Computed values

We ran r2SCAN+rVV10, harmonic on cubic La4 Te3 Zn1 [Pm-3m] (element: Zn) and found that its lowest optical phonon frequency ω_opt(Γ) in r2SCAN (< 0 if imaginary) is 43 1/cm, its highest zone-centre mode frequency from r²SCAN, neglecting LO–TO splitting is 156 1/cm, its lowest cell-doubling phonon frequency (r2SCAN, negative if imaginary) is 34 1/cm, its largest-magnitude imaginary frequency in the r2SCAN phonon spectrum (shown as negative, 0 if none) is 0 1/cm, its maximum phonon wavenumber at the r2SCAN level is 156 1/cm and its r²SCAN mean phonon frequency is 102 1/cm.

When orthorhombic Ca1 Ga1 P1 [Pnma] is calculated with r2SCAN, harmonic, the lowest optical phonon frequency ω_opt(Γ) in r2SCAN (< 0 if imaginary) is -35 1/cm, the highest zone-centre mode frequency from r²SCAN, neglecting LO–TO splitting is 341 1/cm, the lowest cell-doubling phonon frequency (r2SCAN, negative if imaginary) is 45 1/cm, the largest-magnitude imaginary frequency in the r2SCAN phonon spectrum (shown as negative, 0 if none) is -35 1/cm and the maximum phonon wavenumber at the r2SCAN level is 347 1/cm.

We ran r2SCAN, harmonic on orthorhombic Be1 O2 Zn1 [Pna21] and found that its lowest optical phonon frequency ω_opt(Γ) in r2SCAN (< 0 if imaginary) is 128 1/cm, its highest zone-centre mode frequency from r²SCAN, neglecting LO–TO splitting is 816 1/cm, its lowest cell-doubling phonon frequency (r2SCAN, negative if imaginary) is 99 1/cm, its largest-magnitude imaginary frequency in the r2SCAN phonon spectrum (shown as negative, 0 if none) is 0 1/cm, its maximum phonon wavenumber at the r2SCAN level is 917 1/cm and its r²SCAN mean phonon frequency is 464 1/cm.

We ran r2SCAN+rVV10, harmonic on tetragonal Ga1 K1 Te2 [I-42d] and found that its lowest optical phonon frequency ω_opt(Γ) in r2SCAN (< 0 if imaginary) is 35 1/cm, its highest zone-centre mode frequency from r²SCAN, neglecting LO–TO splitting is 217 1/cm, its lowest cell-doubling phonon frequency (r2SCAN, negative if imaginary) is -25 1/cm, its largest-magnitude imaginary frequency in the r2SCAN phonon spectrum (shown as negative, 0 if none) is -25 1/cm and its maximum phonon wavenumber at the r2SCAN level is 237 1/cm.

When CaZrSi2O7 [C2] (element: Ca) is calculated with r2SCAN, harmonic, the lowest optical phonon frequency ω_opt(Γ) in r2SCAN (< 0 if imaginary) is 83 1/cm, the highest zone-centre mode frequency from r²SCAN, neglecting LO–TO splitting is 1038 1/cm, the lowest cell-doubling phonon frequency (r2SCAN, negative if imaginary) is 72 1/cm, the largest-magnitude imaginary frequency in the r2SCAN phonon spectrum (shown as negative, 0 if none) is 0 1/cm, the maximum phonon wavenumber at the r2SCAN level is 1103 1/cm and the r²SCAN mean phonon frequency is 461 1/cm.

We ran r2SCAN, harmonic on MnFe8 [R-3] and found that its lowest optical phonon frequency ω_opt(Γ) in r2SCAN (< 0 if imaginary) is 149 1/cm, its highest zone-centre mode frequency from r²SCAN, neglecting LO–TO splitting is 278 1/cm, its lowest cell-doubling phonon frequency (r2SCAN, negative if imaginary) is 91 1/cm, its largest-magnitude imaginary frequency in the r2SCAN phonon spectrum (shown as negative, 0 if none) is 0 1/cm, its maximum phonon wavenumber at the r2SCAN level is 295 1/cm and its r²SCAN mean phonon frequency is 201 1/cm.

We ran r2SCAN, harmonic on monoclinic Cd1 Cu1 Ga1 S3 [Cm] and found that its lowest optical phonon frequency ω_opt(Γ) in r2SCAN (< 0 if imaginary) is 58 1/cm, its highest zone-centre mode frequency from r²SCAN, neglecting LO–TO splitting is 371 1/cm, its lowest cell-doubling phonon frequency (r2SCAN, negative if imaginary) is 39 1/cm, its largest-magnitude imaginary frequency in the r2SCAN phonon spectrum (shown as negative, 0 if none) is 0 1/cm, its maximum phonon wavenumber at the r2SCAN level is 389 1/cm and its r²SCAN mean phonon frequency is 199 1/cm.

When orthorhombic B2 Fe1 Mn1 [Amm2] is calculated with r2SCAN, harmonic, the lowest optical phonon frequency ω_opt(Γ) in r2SCAN (< 0 if imaginary) is 234 1/cm, the highest zone-centre mode frequency from r²SCAN, neglecting LO–TO splitting is 792 1/cm, the lowest cell-doubling phonon frequency (r2SCAN, negative if imaginary) is 191 1/cm, the largest-magnitude imaginary frequency in the r2SCAN phonon spectrum (shown as negative, 0 if none) is 0 1/cm, the maximum phonon wavenumber at the r2SCAN level is 803 1/cm and the r²SCAN mean phonon frequency is 424 1/cm.

When Zr6C5 [C2/m] (element: C) is calculated with r2SCAN, harmonic, the lowest optical phonon frequency ω_opt(Γ) in r2SCAN (< 0 if imaginary) is 179 1/cm, the highest zone-centre mode frequency from r²SCAN, neglecting LO–TO splitting is 640 1/cm, the lowest cell-doubling phonon frequency (r2SCAN, negative if imaginary) is 113 1/cm, the largest-magnitude imaginary frequency in the r2SCAN phonon spectrum (shown as negative, 0 if none) is 0 1/cm, the maximum phonon wavenumber at the r2SCAN level is 640 1/cm and the r²SCAN mean phonon frequency is 351 1/cm.

When orthorhombic perovskite yttrium scandate is calculated with r2SCAN, harmonic, the lowest optical phonon frequency ω_opt(Γ) in r2SCAN (< 0 if imaginary) is 96 1/cm, the highest zone-centre mode frequency from r²SCAN, neglecting LO–TO splitting is 666 1/cm, the lowest cell-doubling phonon frequency (r2SCAN, negative if imaginary) is 43 1/cm, the largest-magnitude imaginary frequency in the r2SCAN phonon spectrum (shown as negative, 0 if none) is 0 1/cm, the maximum phonon wavenumber at the r2SCAN level is 705 1/cm and the r²SCAN mean phonon frequency is 340 1/cm.

When tetragonal Al2 Ge1 Se1 [I-42d] is calculated with r2SCAN, harmonic, the lowest optical phonon frequency ω_opt(Γ) in r2SCAN (< 0 if imaginary) is 94 1/cm, the highest zone-centre mode frequency from r²SCAN, neglecting LO–TO splitting is 395 1/cm, the lowest cell-doubling phonon frequency (r2SCAN, negative if imaginary) is 69 1/cm, the largest-magnitude imaginary frequency in the r2SCAN phonon spectrum (shown as negative, 0 if none) is 0 1/cm, the maximum phonon wavenumber at the r2SCAN level is 414 1/cm and the r²SCAN mean phonon frequency is 218 1/cm.

We ran r2SCAN, harmonic on trigonal In1 O3 Si1 [P-31m] and found that its lowest optical phonon frequency ω_opt(Γ) in r2SCAN (< 0 if imaginary) is 133 1/cm, its highest zone-centre mode frequency from r²SCAN, neglecting LO–TO splitting is 822 1/cm, its lowest cell-doubling phonon frequency (r2SCAN, negative if imaginary) is 36 1/cm, its largest-magnitude imaginary frequency in the r2SCAN phonon spectrum (shown as negative, 0 if none) is 0 1/cm, its maximum phonon wavenumber at the r2SCAN level is 921 1/cm and its r²SCAN mean phonon frequency is 462 1/cm.

When tetragonal Rh2 W1 Zn1 [P4/mmm] is calculated with r2SCAN, harmonic, the lowest optical phonon frequency ω_opt(Γ) in r2SCAN (< 0 if imaginary) is 138 1/cm, the highest zone-centre mode frequency from r²SCAN, neglecting LO–TO splitting is 229 1/cm, the lowest cell-doubling phonon frequency (r2SCAN, negative if imaginary) is 63 1/cm, the largest-magnitude imaginary frequency in the r2SCAN phonon spectrum (shown as negative, 0 if none) is 0 1/cm, the maximum phonon wavenumber at the r2SCAN level is 256 1/cm and the r²SCAN mean phonon frequency is 167 1/cm.

We ran r2SCAN, harmonic on ZnAlON [Pmc21] and found that its lowest optical phonon frequency ω_opt(Γ) in r2SCAN (< 0 if imaginary) is 106 1/cm, its highest zone-centre mode frequency from r²SCAN, neglecting LO–TO splitting is 779 1/cm, its lowest cell-doubling phonon frequency (r2SCAN, negative if imaginary) is 87 1/cm, its largest-magnitude imaginary frequency in the r2SCAN phonon spectrum (shown as negative, 0 if none) is 0 1/cm, its maximum phonon wavenumber at the r2SCAN level is 904 1/cm and its r²SCAN mean phonon frequency is 426 1/cm.

We ran harmonic phonons (r2SCAN, with PBEsol+U's Born charges) on trirutile cobalt tantalate and found that its lowest optical phonon frequency ω_opt(Γ) in r2SCAN (< 0 if imaginary) is 34 1/cm, its highest zone-centre mode frequency from r²SCAN, neglecting LO–TO splitting is 882 1/cm, its lowest cell-doubling phonon frequency (r2SCAN, negative if imaginary) is 30 1/cm, its largest-magnitude imaginary frequency in the r2SCAN phonon spectrum (shown as negative, 0 if none) is 0 1/cm, its maximum phonon wavenumber at the r2SCAN level is 882 1/cm and its r²SCAN mean phonon frequency is 359 1/cm.

We ran r2SCAN, harmonic on Hg3SeS2 [Cc] and found that its lowest optical phonon frequency ω_opt(Γ) in r2SCAN (< 0 if imaginary) is 20 1/cm, its highest zone-centre mode frequency from r²SCAN, neglecting LO–TO splitting is 271 1/cm, its lowest cell-doubling phonon frequency (r2SCAN, negative if imaginary) is 15 1/cm and its maximum phonon wavenumber at the r2SCAN level is 272 1/cm.

We ran r2SCAN, harmonic on cubic aluminum arsenide and found that its lowest optical phonon frequency ω_opt(Γ) in r2SCAN (< 0 if imaginary) is 358 1/cm, its highest zone-centre mode frequency from r²SCAN, neglecting LO–TO splitting is 358 1/cm, its lowest cell-doubling phonon frequency (r2SCAN, negative if imaginary) is 79 1/cm, its largest-magnitude imaginary frequency in the r2SCAN phonon spectrum (shown as negative, 0 if none) is 0 1/cm, its maximum phonon wavenumber at the r2SCAN level is 399 1/cm and its r²SCAN mean phonon frequency is 240 1/cm. In experiments on AlAs (F-43m), the highest zone-centre phonon is 363 cm⁻¹ (zinc blende, Raman).

When rhombohedral Al4 C5 Ti2 [R-3m] is calculated with r2SCAN, harmonic, the lowest optical phonon frequency ω_opt(Γ) in r2SCAN (< 0 if imaginary) is 124 1/cm, the highest zone-centre mode frequency from r²SCAN, neglecting LO–TO splitting is 818 1/cm, the lowest cell-doubling phonon frequency (r2SCAN, negative if imaginary) is 66 1/cm, the largest-magnitude imaginary frequency in the r2SCAN phonon spectrum (shown as negative, 0 if none) is 0 1/cm, the maximum phonon wavenumber at the r2SCAN level is 881 1/cm and the r²SCAN mean phonon frequency is 455 1/cm.

We ran r2SCAN, harmonic on tetragonal As1 Cu1 Si1 Zr1 [P4/nmm] and found that its lowest optical phonon frequency ω_opt(Γ) in r2SCAN (< 0 if imaginary) is 101 1/cm, its highest zone-centre mode frequency from r²SCAN, neglecting LO–TO splitting is 327 1/cm, its lowest cell-doubling phonon frequency (r2SCAN, negative if imaginary) is 54 1/cm, its largest-magnitude imaginary frequency in the r2SCAN phonon spectrum (shown as negative, 0 if none) is 0 1/cm, its maximum phonon wavenumber at the r2SCAN level is 331 1/cm and its r²SCAN mean phonon frequency is 197 1/cm.

We ran r2SCAN, harmonic on thortveitite-type In2Ge2O7 [C2/m] and found that its lowest optical phonon frequency ω_opt(Γ) in r2SCAN (< 0 if imaginary) is -9 1/cm, its highest zone-centre mode frequency from r²SCAN, neglecting LO–TO splitting is 1020 1/cm, its lowest cell-doubling phonon frequency (r2SCAN, negative if imaginary) is -48 1/cm, its largest-magnitude imaginary frequency in the r2SCAN phonon spectrum (shown as negative, 0 if none) is -48 1/cm and its maximum phonon wavenumber at the r2SCAN level is 1061 1/cm.

When orthorhombic S2 Sc3 Se1 [Immm] is calculated with r2SCAN, harmonic, the lowest optical phonon frequency ω_opt(Γ) in r2SCAN (< 0 if imaginary) is 58 1/cm, the highest zone-centre mode frequency from r²SCAN, neglecting LO–TO splitting is 327 1/cm, the lowest cell-doubling phonon frequency (r2SCAN, negative if imaginary) is -64 1/cm, the largest-magnitude imaginary frequency in the r2SCAN phonon spectrum (shown as negative, 0 if none) is -64 1/cm and the maximum phonon wavenumber at the r2SCAN level is 328 1/cm.

We ran r2SCAN, harmonic on tetragonal In1 La1 O1 [P4/nmm] and found that its lowest optical phonon frequency ω_opt(Γ) in r2SCAN (< 0 if imaginary) is 38 1/cm, its highest zone-centre mode frequency from r²SCAN, neglecting LO–TO splitting is 388 1/cm, its lowest cell-doubling phonon frequency (r2SCAN, negative if imaginary) is 21 1/cm, its largest-magnitude imaginary frequency in the r2SCAN phonon spectrum (shown as negative, 0 if none) is 0 1/cm, its maximum phonon wavenumber at the r2SCAN level is 487 1/cm and its r²SCAN mean phonon frequency is 179 1/cm.

We ran r2SCAN, harmonic on rhombohedral In2 Mg1 N2 [R-3m] and found that its lowest optical phonon frequency ω_opt(Γ) in r2SCAN (< 0 if imaginary) is 78 1/cm, its highest zone-centre mode frequency from r²SCAN, neglecting LO–TO splitting is 539 1/cm, its lowest cell-doubling phonon frequency (r2SCAN, negative if imaginary) is 43 1/cm, its largest-magnitude imaginary frequency in the r2SCAN phonon spectrum (shown as negative, 0 if none) is 0 1/cm, its maximum phonon wavenumber at the r2SCAN level is 570 1/cm and its r²SCAN mean phonon frequency is 287 1/cm.

When monoclinic Hg1 Mg2 Te3 [Cc] is calculated with r2SCAN, harmonic, the lowest optical phonon frequency ω_opt(Γ) in r2SCAN (< 0 if imaginary) is 25 1/cm, the highest zone-centre mode frequency from r²SCAN, neglecting LO–TO splitting is 263 1/cm, the lowest cell-doubling phonon frequency (r2SCAN, negative if imaginary) is 22 1/cm, the largest-magnitude imaginary frequency in the r2SCAN phonon spectrum (shown as negative, 0 if none) is 0 1/cm, the maximum phonon wavenumber at the r2SCAN level is 275 1/cm and the r²SCAN mean phonon frequency is 133 1/cm.